First-principles data

At the PET-OMat-S (machine-learned potential) level, trigonal AuCrTe$_2$ (#164) ((11-20) in-plane biaxial strain of +1%) shows a volume of 23.9 Å^3/atom.
At the DFT-PBE level, cubic In$_2$TlScI$_6$ (#225) (at a pressure of 8 GPa) shows a volume of 35.4 Å^3/atom.
According to PET-OMat-S (machine-learned potential), rhombohedral PtNi$_2$Cu$_4$ (#160) (uniaxial [0001] strain of +2%) has a volume of 12.3 Å^3/atom.
According to DFT-PBE, orthorhombic AgTe (#62) ((001) in-plane biaxial strain of -3.6%) has a volume of 26.7 Å^3/atom. When unstrained AgTe (Pnma) is measured, the volume is 25.74 Å³/atom (diffraction).
According to BLYP, TaNb3C2N2 (Pmm2) (+1% biaxial strain in the (001) plane) has a volume of 11.9 Å^3/atom.
According to DFT-PBEsol, SiGe (P63/mmc) has a volume of 18.2 Å^3/atom.
At the rev-vdW-DF2 level, trigonal ordered PtS$_{0.2}$Se$_{1.2}$Te$_{0.6}$ (#156) ((0001) in-plane biaxial strain of -0.5%) shows a volume of 21.5 Å^3/atom.
At the DFT-PBEsol level, GeBiSbSe4 (I-4m2) shows a volume of 26.0 Å^3/atom.
At the DFT-PBE level, trigonal PbHgSSe (#156) shows a volume of 32.4 Å^3/atom.
At the PET-OMat-S+D3(BJ) (machine-learned potential) level, HfZrO4 (P-4m2) shows a volume of 11.2 Å^3/atom.
According to PET-OMat-S (machine-learned potential), hexagonal Ti$_4$ZnSnC$_2$ (#187) has a volume of 14.5 Å^3/atom.
According to DFT-PBEsol, PbCdGeS4 (I-4) has a volume of 27.2 Å^3/atom.
According to DFT-PBE, Mg10TlGa (C2) has a volume of 22.5 Å^3/atom.
At the DFT-PBEsol level, SrIr2 (Fd-3m) shows a volume of 18.6 Å^3/atom.
At the PBE+SOC level, zinc-blende GaSb (F-43m) shows a volume of 30.0 Å^3/atom.
At the DFT-PBEsol level, eta-diiron carbide shows a volume of 9.2 Å^3/atom.